Calculated properties

Within GGA-PBE, WHfSbP (No. 44) (remark: doubtful) is found to have a DOS near E$_{F}$ (about ±0.2 eV) of 0.160 states/eV per atom. Within MACE-MPA-0 (machine-learned potential), ordered In$_{0.5}$Sc$_{0.5}$N (No. 156) (remark: without LO-TO splitting) is found to have a highest optical phonon frequency at Γ of 587 cm^-1. Within GGA-PBE, α-lithium nitride is found to have a C33 of 145.6 GPa, a C44 of 17.71 GPa, a Poisson's ratio (Hill) of 0.236, a polycrystalline P-wave velocity of 8.756 km/s, a v$_{t}$ (polycrystal) of 5.144 km/s and a Debye temperature Θ$_{D}$ from the average sound velocity of 761.9 K. When it is measured, the C33 is 118 GPa (acoustic slopes of measured phonon dispersion curves), the C44 is 17 GPa (acoustic slopes of measured phonon dispersion curves) and the Debye temperature is 670 K (alpha, hexagonal, single crystal, calorimetric, heat-pulse relaxation calorimetry). Within AM05, gallium(III) phosphide (No. 166) (+2% (11-20) biaxial strain, out-of-plane dimension fixed) is found to have a strain energy of 9.482 meV per atom and an avg. in-plane stress (+ = tension) of 3.467 GPa. Within PBEsol+U, CuAgNaF$_{4}$ (No. 7) (+4.5% [010]/[001] shear strain) is found to have a highest spin magnetic moment among all atomic sites of 0.747 μB. La2RuAlO6 (Fm-3m) was studied in LAK, where its magnetic moment per atom equals 0.1 μ_B/atom. antiperovskite ZnFe$_{3}$C was studied in PW91, where its magnetic moment per atom equals 0.8 μ_B/atom. silver ferrite (No. 63) (+3% axial strain along [100] at fixed cross-section) was studied in HSE03, where its magnetic moment per atom equals 0.0 μ_B/atom. Within rev-vdW-DF2, ordered Mo$_{0.5}$W$_{0.5}$Se$_{2}$ (No. 187) is found to have a formation energy from the elements of -0.6 eV/atom. gold (No. 225) was studied in r²SCAN, where its atomic volume equals 18 Å3/atom. When it is measured, the volume is 16.96 Å³/atom (diffraction). FeCoMn$_{2}$Ge$_{2}$ (No. 187) was studied in MACE-MPA-0 (machine-learned potential), where its atomic volume equals 13 Å3/atom. VBiN$_{2}$F$_{2}$ (No. 65) (+2.25% [001]/[100] shear strain) was studied in revTPSS, where its DOS near E$_{F}$ (about ±0.2 eV) equals 0.261 states/eV per atom, its spin polarisation near the Fermi level equals -3.48 % and its highest spin magnetic moment among all atomic sites equals 1.166 μB. Li3Co3AgO6 (P1) was studied in r²SCAN, where its magnetic moment per atom equals 0.1 μ_B/atom. CoRe$_{6}$Mo (No. 187) was studied in GGA-PBEsol, where its formation energy from the elements equals 0.1 eV/atom. Within PBEsol+D3(BJ), ordered Cd$_{0.5}$Zn$_{0.5}$S$_{0.75}$Se$_{0.25}$ (No. 156) (+0.5% isotropic strain within the (0001) plane) is found to have a computed E$_{gap}$ of 0.7 eV. Within PET-OMat-S (machine-learned potential), Nb$_{4}$Ta$_{2}$CN$_{2}$ (No. 5) ([001] axis strained uniaxially by +1%) is found to have a strain energy of 1.078 meV per atom and a stress along the uniaxial loading direction (positive for tension) of 2.497 GPa.